Calculated properties

compound  space group  case  measured  method  remark  result
tetragonal Ag2CdGeSe4  I-4, #82  -  -  vdW-DF3-opt1  -  formation energy -0.26 eV/atom
orthorhombic Sc4Zn3AgSn4  Imm2, #44  -  -  HSE06  -  volume 20.3 Å³/atom
tetragonal SrCaSn2N4  P4mm, #99  -  -  HSE06  -  volume 16.0 Å³/atom
tetragonal Na2BaSrP2  P-4m2, #115  -  -  r²SCAN+D3(BJ)  -  static dielectric constant 9.8
Y2CuAgSn  Pm  -  -  LDA  -  density of states within about 0.4 eV of the Fermi level 0.672 states/eV per atom
CsKLiBi  R3m  -  -  HSE06  -  calculated smallest direct gap 0.363 eV
RbBaHgSb  F-43m  -  -  vdW-DF3-opt2  -  volume 36.6 Å³/atom
monoclinic CsKBi2O4  C2, #5  -  -  HSE06  doubtful: it includes the strain energy of another functional's geometry  energy of mixing from KBiO2 and CsBiO2 in the C2/c structure 22.23 meV/atom
YAgAuIn  I-4m2  -  -  r²SCAN+rVV10  -  density of states within about 0.4 eV of the Fermi level 0.353 states/eV per atom
tetragonal TiPtAl2  P4/mmm, #123  -  -  EAM (force field)  doubtful: it relaxed to a cell whose proportions differ from the given one's by over 8%  bulk modulus 125 GPa
monoclinic Cd3TeS2  C2, #5  -  -  PBEsol  -  formation energy -0.44 eV/atom
GeNb3C3Sn  Pmm2  +1% biaxial strain in the (001) plane  -  rVV10  without LO-TO splitting  highest zone-center phonon 617 cm-1
orthorhombic Mo2Sn3Ge  Fmm2, #42  -  -  HSE06  -  volume 19.5 Å³/atom
Zr3Hf2AlC2  P3m1  -  -  r2SCAN  -  volume 17.7 Å³/atom
trigonal HfMo2O8  P-3m1, #164  biaxially strained by -1.2% in the (0001) plane  -  r²SCAN+D3(BJ)  without LO-TO splitting  highest zone-center phonon 1040 cm-1
orthorhombic I4Br3F  Imm2, #44  -  -  rVV10  -  shear modulus (Hill average) 6.24 GPa; Young's modulus (Hill average) 16.28 GPa; highest zone-centre vibration of the computed cell 272.9 cm⁻¹; energy of mixing from IBr and IF in the Cmcm structure -2.343 meV/atom; Poisson's ratio (Hill average) 0.305
cubic BaLu2S4  Fd-3m, #227  -  BaLu2S4 (Pnma): volume = 24.44 Å³/atom (293 K, diffraction)  LDA  -  volume 27.1 Å³/atom
zinc-blende LiCl  -  -  LiCl (Fm-3m): volume = 17.00 Å³/atom (diffraction)  MACE-MPA-0 (machine-learned potential)  -  volume 21.5 Å³/atom
orthorhombic Ta4Pt  Fmmm, #69  -  -  EAM (force field)  doubtful: it relaxed to a cell whose proportions differ from the given one's by over 8%  bulk modulus 194 GPa
tetragonal BaTiN2  I-42d, #122  -  -  SOGGA  -  volume 16.4 Å³/atom
tetragonal HfS  I41md, #109  biaxially strained by -2% in the (001) plane  -  PBEsol  without LO-TO splitting  highest zone-center phonon 366 cm-1
tetragonal ZnNi2In  P4/mmm, #123  -  -  LDA  -  calculated band gap 0.00 eV
rhombohedral Ga5N3P2  R-3m, #166  -  -  PET-OMAD-S (machine-learned potential)  without LO-TO splitting  highest zone-center phonon 549 cm-1
orthorhombic ZnBiI  Cmcm, #63  uniaxial [001] strain of +1.6%  -  r²SCAN+D3(BJ)  doubtful: the gap is so narrow that the bands may be crossed or inverted  calculated smallest direct gap 0.074 eV
In2AlN3  I-4m2  -  -  M06-HF  -  calculated smallest direct gap 7.813 eV
tetragonal Pt2MgGa  P4/mmm, #123  -  -  HSE06  -  volume 15.1 Å³/atom
trigonal NaTlS  P3m1, #156  -  -  HSE06  -  calculated smallest direct gap 2.258 eV; hole mass (harmonic mean over directions) 0.735 m_e
orthorhombic Al4P3Sb  Amm2, #38  uniaxial [100] strain of +1%  -  r2SCAN  -  energy relative to the unstrained cell 0.832 meV/atom; uniaxial stress, positive in tension 1.184 GPa
orthorhombic SnGe3Si6  Imm2, #44  biaxially strained by +3% in the (100) plane  -  PET-MAD-S 1.6 (machine-learned potential)  -  energy relative to the unstrained cell 19.32 meV/atom; mean in-plane stress, positive in tension 4.465 GPa
tetragonal B4PAsSb2  I-42m, #121  -  -  LDA  -  formation energy 0.16 eV/atom
tetragonal K3NaSe2  P-4m2, #115  same cell size and shape as K3NaTe2  -  PBEsol  -  calculated smallest direct gap 1.667 eV
PbCdSn2Sb4  I-4  +1.6% biaxial strain in the (001) plane, other dimensions held  -  PBEsol  -  density of states within about 0.2 eV of the Fermi level 0.422 states/eV per atom; energy relative to the unstrained cell 4.621 meV/atom; mean in-plane stress, positive in tension 1.209 GPa